Calculated properties

iridarsenite (IrAs2) (P21/c) by DFT (PBEsol) -> heat of formation -0.5 eV per atom
wolframite-type MgO4W (P2/c, #13) by PBE0 -> heat of formation -2.5 eV per atom; vs measured: formation enthalpy -1518 kJ/mol
tetragonal MoO4Sr by B3LYP -> unit cell dimension a 5.472 Å, unit-cell parameter c 12.189 Å; vs measured: a = 5.403, c = 12.041 Å (298 K, diffraction)
V2GeC (P63/mmc) by r2SCAN, Reuss's bound at 300 K -> K0 188 GPa; vs measured: bulk modulus 165 GPa (MAX phase)
orthorhombic K3S4Sb (Cmc2_1, #36) by BEEF-vdW -> unit cell dimension a 10.981 Å, b-axis length 11.575 Å, unit-cell parameter c 7.869 Å; vs measured: a = 10.731, b = 11.279, c = 7.709 Å (powder, 295 K, synchrotron X-ray diffraction, on the paper's own axes)
tetragonal CeO4V (I4_1/amd, #141) by rev-vdW-DF2 -> Ce spin moment 0.72 μ_B
rock-salt BaSe (Fm-3m, #225) by SCAN -> elastic tensor component C33 89.7 GPa, elastic tensor component C44 16.8 GPa, elastic tensor component C66 16.8 GPa
hexagonal close-packed Tm by DFT-LDA (remark: 4f moments left out) -> total magnetic moment per atom 0.0 μB per atom; vs measured: saturation moment per atom 7.14 μB
orthorhombic BiIO4 (Pca2_1, #29) by optB88-vdW -> volume per atom 15 Å^3/atom; vs measured: volume 14.96 Å³/atom (296 K, diffraction)
NZP-type O12P3RbTi2 by PBE+D3 -> polycrystalline shear modulus G 57.1 GPa, E_iso 147 GPa, Poisson's ratio of a randomly oriented polycrystal 0.289, elastic tensor component C11 162 GPa, elastic tensor component C12 66.0 GPa, elastic tensor component C13 101 GPa
wurtz-stannite AgCd2GaS4 by PBE+D3 -> unit cell dimension a 8.117 Å, b-axis length 6.902 Å, unit-cell parameter c 6.617 Å; vs measured: a = 8.139, b = 6.939, c = 6.601 Å (on the paper's own axes)
pyrite FeS2 by HSEsol -> θD 761 K; vs measured: Debye temperature 645 K (calorimetric, from T^3 region of heat capacity)
rock-salt SrO (Fm-3m) by hybrid DFT (HSE06) -> K0 93 GPa; vs measured: bulk modulus 90.6 GPa (isothermal, powder XRD compression)
monoclinic NiO4W (P2/c, #13) by B3LYP (remark: in its own antiferromagnetic order) -> total magnetic moment per atom 0.0 μB per atom
orthorhombic Ba2BiFeS5 (Pnma, #62) by PBE+D3 -> volume per atom 26 Å^3/atom; vs measured: volume 26.52 Å³/atom (293 K, diffraction)
orthopyroxene GeMnO3 by BEEF-vdW -> heat of formation -1.6 eV per atom
cubic Al2Co3O12Si3 (Ia-3d, #230) by optB88-vdW -> polycrystalline shear modulus G 87.4 GPa, E_iso 225 GPa, Poisson's ratio of a randomly oriented polycrystal 0.286, elastic tensor component C11 296 GPa, elastic tensor component C12 114 GPa, elastic tensor component C13 114 GPa
NaIn(TeO3)2 (Pbca) by vdW-DF2 -> computed direct gap Eg^dir 2.87 eV
hexagonal PbSe2Ta (P-6m2, #187) by hybrid DFT (HSE06) -> unit cell dimension a 3.450 Å, unit-cell parameter c 9.409 Å; vs measured: a = 3.447, c = 9.353 Å (295 K, powder X-ray diffraction)
orthorhombic Ba2InSe5Sm (Cmc2_1, #36) by HSE06+D3 -> volume per atom 29 Å^3/atom; vs measured: volume 29.67 Å³/atom (153 K, diffraction)
xenotime O4PYb by revPBE+D3 -> unit cell dimension a 6.866 Å, unit-cell parameter c 6.044 Å; vs measured: a = 6.808, c = 5.964 Å (xenotime, single crystal, single-crystal X-ray diffraction)
linnaeite (Co3S4) by DFT (r2SCAN) -> unit cell dimension a 9.452 Å; vs measured: a = 9.405 Å (X-ray powder diffraction)
Heusler Ru2TiSn (Fm-3m) by BLYP -> heat of formation -0.4 eV per atom
TlTiO(PO4) (Pna21) by revPBE -> heat of formation -2.2 eV per atom